Simulation summary

At the GGA-PBEsol level, KNbO3 in Pnma, No. 62 shows a cell volume per atom of 13 A^3/atom. Measurements on KNbO3 (P4mm) find a volume of 12.98 Å³/atom (diffraction).